At the LDA level, NaTaOCl$_4$ (space group No. 5) shows a mean atomic volume of 20.6 A^3/atom.
According to LDA, wurtzite H$_4$NF (under 12 GPa pressure) has a mean atomic volume of 6.9 A^3/atom. In the lab, H4NF (P63mc) at ambient pressure shows a volume of 10.17 Å³/atom (diffraction).
According to HSE06, Sb$_4$Te$_4$SeS$_3$ (space group No. 1) (remark: doubtful: the cells may differ in a second way, such as a distortion that only some of them made, so their differences needn't come from the stated change) has a mean atomic volume of 32.1 A^3/atom.
At the MACE-MPA-0 (machine-learned potential) level, RbNaMg$_2$As$_2$ (space group No. 99) shows a mean atomic volume of 28.2 A^3/atom.
At the rev-vdW-DF2 level, aluminium thiophosphate (AlPS$_4$) (space group No. 16) shows a mean atomic volume of 24.8 A^3/atom. As measured, it has a volume of 23.99 Å³/atom (diffraction).
According to LDA, aluminium monoxycarbide (Al$_2$CO) (space group No. 115) has a mean atomic volume of 11.0 A^3/atom.
According to r²SCAN+rVV10, AlAsSiSe (space group No. 156) has a mean atomic volume of 24.0 A^3/atom.
According to SevenNet-0 (machine-learned potential), HfZr2Pd (space group P4/mmm) has a mean atomic volume of 20.9 A^3/atom.
At the HSE06 level, Pd$_3$AgAuSn (space group No. 6) shows a mean atomic volume of 16.6 A^3/atom.
According to BEEF-vdW, MnFeCo$_2$Ni$_8$ (space group No. 42) has a mean atomic volume of 11.3 A^3/atom.
According to r2SCAN, Na$_6$OS$_2$ (space group No. 164) has a mean atomic volume of 18.3 A^3/atom.
According to HISS, Cu$_2$NiSiS$_3$Te (space group No. 8) has a mean atomic volume of 19.7 A^3/atom.
At the mBEEF level, tetragonal germanium monophosphide shows a mean atomic volume of 17.8 A^3/atom. Measurements on GeP (C2/m) find a volume of 20.75 Å³/atom (90 K, diffraction).
At the PBEsol level, AlBP$_2$ (space group No. 115) ((001) in-plane biaxial strain of -0.5%) shows a mean atomic volume of 15.6 A^3/atom.
According to HSE06, In$_3$Al$_2$P$_2$As$_3$ (space group No. 160) ((0001) in-plane biaxial strain of -0.5%) has a mean atomic volume of 24.9 A^3/atom.
According to PET-MAD-S 1.6 (machine-learned potential), TaSi (space group No. 141) (remark: doubtful: it relaxed to a cell whose proportions differ from the given one's by over 8%) has a mean atomic volume of 15.5 A^3/atom.